{"compound": "PuIr2Si2 (100)", "space_group": "P4/nmm", "system": "8.2 Å film", "method": "GGA-PBEsol", "remark": "not the ground state", "magnetic moment per atom [μ_B/atom]": 1.04}
{"compound": "TaPd6Te", "space_group": "P4/mmm", "system": "neutral Pd vacancy (next to 8 Pd and 4 Te), 32-atom cell", "method": "GGA-PBEsol", "density of states within about 0.4 eV of the Fermi energy [states/eV per atom]": 0.542}
{"compound": "HfCoPt2", "space_group": "I4/mmm", "system": "(100) surface, 5.8 Å film", "method": "GGA-PBEsol", "avg. NN distance r_NN [Å]": 2.714, "film thickness (nucleus to nucleus) [Å]": 3.848, "shortest nearest-neighbor distance [Å]": 2.706}
{"compound": "In3Ga4P3As4", "space_group": "Cm", "system": "Si substituting for P (site 2 of 3), 1 in 9", "method": "r²SCAN", "remark": "doubtful", "substitution energy E_sub [eV]": 1.90}
{"compound": "Co4Al", "space_group": "C2/m", "method": "GGA-PBEsol", "density of states within about 0.4 eV of the Fermi energy [states/eV per atom]": 1.081, "electron spin polarization in an energy window around E_F [%]": -50.92, "largest atomic spin magnetic moment [μ_B]": 1.623}
{"compound": "MgZn2Al2 (100)", "space_group": "I4/mmm", "system": "7.7 Å film", "method": "HSE", "remark": "doubtful", "density of states within about 0.2 eV of the Fermi energy [states/eV per atom]": 0.322}
{"compound": "RbErO2 (11-20)", "space_group": "R-3m", "system": "5.2 Å film", "method": "GGA-PBEsol", "avg. NN distance r_NN [Å]": 2.347, "film thickness (nucleus to nucleus) [Å]": 4.038, "shortest nearest-neighbor distance [Å]": 2.122}
{"compound": "Sn2SiGeO8", "space_group": "I-4m2", "method": "SevenNet-0 (machine-learned potential)", "elastic tensor component C44 [GPa]": 67.22, "Hill-averaged Poisson ratio": 0.315, "longitudinal wave velocity of the polycrystalline aggregate [km s⁻¹]": 7.159, "polycrystalline transverse sound velocity [km s⁻¹]": 3.723, "Debye temperature derived from elastic moduli [K]": 549.4}
{"compound": "Y4CuSn8", "space_group": "Pmm2", "system": "Lu_{Y} (site 2 of 4), 1 in 8", "method": "HSE", "remark": "doubtful", "density of states within about 0.4 eV of the Fermi energy [states/eV per atom]": 0.296}
{"compound": "Ga5NPAs3 (010)", "space_group": "Cm", "system": "3.8 Å film", "method": "r²SCAN", "surface energy γ [J m-2]": 0.51}
{"compound": "Lu5Ge3O", "space_group": "P6_3/mcm", "method": "v2-sregTM", "density of states within about 0.4 eV of the Fermi energy [states/eV per atom]": 0.341}
{"compound": "Ge7Si", "space_group": "P2_1/m", "system": "neutral v_{Ge} (site 2 of 7), 64-atom cell, Ge-rich", "method": "r²SCAN", "E_form [eV]": 2.70}
{"compound": "NiAuAgIn2", "space_group": "P3m1", "method": "r²SCAN", "density of states within about 0.4 eV of the Fermi energy [states/eV per atom]": 0.479}
{"compound": "delta′-dititanium nitride", "space_group": "I4_1/amd", "system": "As_{Ti}, 1 in 20", "method": "GGA-PBEsol", "density of states within about 0.4 eV of the Fermi energy [states/eV per atom]": 0.546}
{"compound": "Ni3Sn2 (10-11)", "space_group": "R-3m", "system": "8.8 Å film", "method": "GGA-PBEsol", "work function [eV]": 4.47}
{"compound": "MoCo8 (001)", "space_group": "I4/mmm", "system": "3.5 Å film", "method": "BEEF-vdW", "remark": "doubtful", "calculated band gap [eV]": 0.00}
{"compound": "Ge5Si", "space_group": "P31m", "system": "C_{Si}, 1 in 6", "method": "BLYP", "remark": "doubtful: it includes the strain energy of another functional's geometry", "substitution energy E_sub [eV]": 1.83}
{"compound": "MgCe2Cu2", "space_group": "P4/mbm", "method": "GGA-PBEsol", "cell parameter a [Å]": 7.687, "c-axis lattice parameter [Å]": 3.619, "calculated density [g/cm^3]": 6.704, "avg. NN distance r_NN [Å]": 2.808, "shortest nearest-neighbor distance [Å]": 2.619, "experiment": "a = 7.874, c = 3.872 Å (X-ray diffraction)"}
{"compound": "Pt2AuTe3", "space_group": "P-3m1", "method": "PET-MAD-S 1.6 (machine-learned potential)", "remark": "without LO-TO splitting", "maximum zone-center phonon frequency (no LO-TO splitting) [1/cm]": 183}
{"compound": "cubic double perovskite strontium aluminum tantalate", "system": "Rb_{Sr}, 1 in 8", "method": "r²SCAN", "substitution energy E_sub [eV]": 5.32}
{"compound": "Sc2IrAg", "space_group": "P4/mmm", "system": "Ru_{Ir}, 1 in 8", "method": "SevenNet-l3i5 (machine-learned potential)", "substitution energy E_sub [eV]": 0.74}
{"compound": "Sc2AgGa", "space_group": "P4/mmm", "system": "(110) surface, 9.3 Å film", "method": "LDA", "remark": "doubtful: it includes the strain energy of another functional's geometry", "surface energy γ [J m-2]": 1.43}
{"compound": "Nb3C2", "space_group": "P4/mbm", "method": "GGA-PBEsol", "volume [Å3/atom]": 11.8}
{"compound": "TaMo3", "space_group": "P-1", "system": "W substituting for Mo (site 3 of 4), 1 in 24", "method": "r2SCAN+SOC", "density of states within about 0.4 eV of the Fermi energy [states/eV per atom]": 0.460}